1. Hg$_{7}$In$_{32}$MoSe$_{24}$ (P1): r²SCAN+rVV10 modulus of elasticity in shear 12 GPa, modulus of elasticity 31 GPa
2. CsK(ClO4)2 (P21/m): an optimally tuned hybrid with spin-orbit coupling calculated band-gap energy 10.8 eV
3. Ca$_{3}$MgO$_{4}$ (Cmmm): r2SCAN meta-GGA mass per unit volume 3.41 g/cm^3, energy relative to the most stable decomposition products 85 meV atom⁻¹, atomization energy per atom 5.49 eV per atom
4. MnCo2Al4 (R-3m), (01-15) surface: r2SCAN meta-GGA work function φ 4.5 eV
5. Ca$_{4}$Cu$_{3}$Si (Pmm2): r2SCAN meta-GGA mass per unit volume 3.28 g/cm^3, energy relative to the most stable decomposition products 46 meV atom⁻¹, atomization energy per atom 3.31 eV per atom, electronic DOS g(E$_{F}$) 0.50 per eV per atom
6. Ti$_{2}$NbAlB$_{8}$ (P6/mmm): r2SCAN meta-GGA E$_{f}$ -0.7 eV per atom
7. Hf$_{2}$ZrO (Cc), (010) surface: r2SCAN meta-GGA surface formation energy 2.0 J m⁻²
8. TlNd$_{5}$Se$_{4}$ (I4/m): r²SCAN+rVV10 mean atomic volume 28 Å³ per atom
9. SrGa$_{2}$Te$_{4}$ (Cccm), (131) surface: r2SCAN meta-GGA surface formation energy 0.3 J m⁻²
10. Rh$_{3}$Si$_{7}$ (Im$\bar{3}$m): r2SCAN meta-GGA r²SCAN adsorption energy of H -0.542 eV
11. lithium copper tantalum oxide (LiCuTa₂O₆) (R3), (01-15)-oriented surface: r2SCAN meta-GGA surface formation energy 1.2 J m⁻²
12. AgCdInSe$_{3}$ (I$\bar{4}$2d), start: HSE06: G₀W₀@HSE06 lowest direct QP gap from one-shot GW starting from HSE06 1.37 eV, difference between the lowest direct and fundamental band gaps (E$_{dir}$ − E$_{g}$) from G₀W₀ on top of HSE06 0.00 eV
13. KWBr$_{6}$ (Cm), (010) surface, slab: large: learned potential, on a structure that it relaxed and DFT didn't ΔE_S* (MLFF energy and relaxation, not DFT-relaxed) 0.68 eV
14. Tb$_{5}$ZnS$_{4}$ (I4/m): RPBE (remark: −1.34 eV on another face) N adsorption energy (RPBE) -0.97 eV
15. Nd$_{2}$PdSb$_{4}$ (P$\bar{4}$m2): r²SCAN+rVV10 (remark: another defect is cheaper) minimum anti-site pair energy 1.98 eV
16. Y3RhGa3 (Cmcm): r2SCAN meta-GGA mean atomic volume 21 Å³ per atom
17. cubic scandium dodecaboride, (110) surface: r2SCAN meta-GGA surface formation energy 2.6 J m⁻²
18. Fe$_{5}$Ir$_{7}$ (Cmmm): r2SCAN meta-GGA modulus of elasticity in shear 135 GPa, modulus of elasticity 345 GPa
19. Nb2Fe3Ir (P63/mmc), (10-10) surface: RPBE (remark: on (10−10), next to Fe and Nb) dissociative chemisorption energy of H$_{2}$ with fragments on neighbouring sites at the RPBE level -1.35 eV
20. TiTc$_{2}$Sb (Fm$\bar{3}$m): r²SCAN+rVV10 E$_{f}$ -0.4 eV per atom
21. Mg16Co15PdGe16 (I-42m): r2SCAN meta-GGA mass per unit volume 5.70 g/cm^3, energy relative to the most stable decomposition products 12 meV atom⁻¹, atomization energy per atom 3.65 eV per atom, electronic DOS g(E$_{F}$) 0.50 per eV per atom
22. Li$_{4}$WO$_{5}$ (I4): HSE06 hybrid DFT calculated band-gap energy 4.8 eV [experiment: Li4WO5 (P-1): optical gap = 4.12 eV (powder, absorption onset in UV-Vis diffuse reflectance)]
23. Tm$_{2}$Rh$_{3}$Al$_{9}$ (Cmcm): r2SCAN meta-GGA (remark: 4f moments left out) magnetic moment per atom 0.0 μB per atom
24. gadolinium monoxide (Fm$\bar{3}$m): HSE06 hybrid DFT calculated band-gap energy 0.0 eV
25. CsTmSiS4 (P212121): HSE06 hybrid DFT mean atomic volume 27 Å³ per atom [experiment: volume = 26.38 Å³/atom (diffraction)]
26. La3MnN5 (I4/mcm): r²SCAN+rVV10 maximum local magnetic moment 0.83 Bohr magnetons, magnetic polarization J 0.09 T, spin polarization ratio at the Fermi energy (absolute value) 100 %, energy of the lowest non-ferromagnetic order relative to the ferromagnetic state 25 meV per magnetic atom
27. OsMo$_{7}$S$_{16}$ (Amm2): r²SCAN+rVV10 magnetic moment per atom 0.0 μB per atom
28. PdAu2Se (Cmcm), (001) surface: RPBE ΔE_CO* (RPBE) -0.71 eV, ΔE_COOH* (RPBE) -0.26 eV, E$_{ads}$(CO) − E$_{ads}$(COOH) (RPBE) -0.44 eV
29. Tl$_{3}$AgTe$_{2}$ (P2$_{1}$/c): r²SCAN+rVV10 mean atomic volume 31 Å³ per atom [experiment: volume = 30.15 Å³/atom (diffraction)]
30. Pb4Bi2Se7 (C2/m), neutral Bi vacancy: r²SCAN+rVV10 change in total cell magnetization due to one vacancy 0.00 Bohr magnetons
31. Lu$_{15}$InO$_{16}$Se$_{8}$ (Cm), (010) surface: r2SCAN meta-GGA surface formation energy 1.1 J m⁻²
32. VNi$_{6}$Ge (P4/mmm): r2SCAN meta-GGA magnetic moment per atom 0.0 μB per atom